compound, symmetry, case, functional, result, experiment
SrCu2Sb2, "P4/nmm, tetragonal", -, DFT (r2SCAN), shear modulus of elasticity 23 GPa; Young's modulus of elasticity 61 GPa, -
wurtzite InP, -, -, G₀W₀@r2SCAN, computed Eg (G0W0) 1.53 eV, "InP (P63mc): band gap = 1.42 eV (nanostructure, 300 K, photoluminescence)"
TaNi7P2, "I4/mmm, tetragonal", -, DFT (r2SCAN), volume 11.9 Å3/atom, -
Nd11Ir4In9 (100), "Cmmm, orthorhombic", -, DFT (r2SCAN), work function 2.75 eV, -
Cu2HgSnSe3S, Cm, -, DFT (r2SCAN), energy cost of the most favourable interchange of two atoms of different species 0.17 eV, -
BiScS3, "Pnma, orthorhombic", -, the RPA on the rivals' mixture (on r2SCAN's orbitals), ΔE_RPA relative to the competing phase mixture 9 meV atom⁻¹, -
Bi2SeS2, "Pnma, orthorhombic", -, r2SCAN+rVV10, magnetic moment per atom 0.00 μB/atom, -
Cs3BAs2, "C2/c, monoclinic", -, DFT (r2SCAN), computed minimum direct band gap 0.87 eV, -
BeCdGe2P4, "I-4, tetragonal", -, hybrid DFT (HSE06), volume 19.9 Å3/atom, -
Mg2GaPN4, Pc, -, r2SCAN+rVV10, shear modulus of elasticity 97 GPa; Young's modulus of elasticity 245 GPa, -
ScIn2Sn, P4/mmm, (001) surface, DFT (r2SCAN), surface energy per unit area 0.61 J m-2, -
Pd2CuAl4, "P4/mmm, tetragonal", -, r2SCAN+rVV10, bulk elastic modulus 141 GPa, -
Ba2GeSe4, "P21/m, monoclinic", -, r2SCAN+rVV10, volume 30.8 Å3/atom, volume = 30.72 Å³/atom (diffraction)
NdCu9Sn4, I4/mcm, -, DFT (r2SCAN), mass density 8.77 g/cm³; formation energy ΔEcp relative to the most competing phases -1 meV atom⁻¹; total DOS at the Fermi energy 0.22 per eV per atom, -
double perovskite Ca2NiWO6, -, -, r2SCAN+U+rVV10, mass density 6.11 g/cm³; formation energy ΔEcp relative to the most competing phases -13 meV atom⁻¹, -
Ca2InOsO6, P21/c, -, DFT (r2SCAN), particle elongation (Gibbs–Wulff construction) 1.07; flatness of the Wulff construction 1.003; surface area fraction of the dominant form on the equilibrium crystal shape 21 %; average surface energy γ_avg of the Wulff particle 1.39 J m-2; energy of formation for a particle 5 nanometres in size -2.113 eV per atom; sphericity Ψ of the equilibrium particle shape 0.95, -